Calculated properties

We ran LDA on RuU2C2 [I4/mmm] and found that its DOS near EF (about ±0.2 eV) is 1.531 states/eV per atom and its largest atomic spin magnetic moment is 0.000 Bohr magnetons.

When C13H9NSe [P2_12_12_1] (P = 2 GPa) is calculated with MACE-MPA-0+D3(BJ) (machine-learned potential), the volume is 9.9 Å³/atom. In experiments on C13H9NSe (P212121) at ambient pressure, the volume is 10.91 Å³/atom (163 K, diffraction).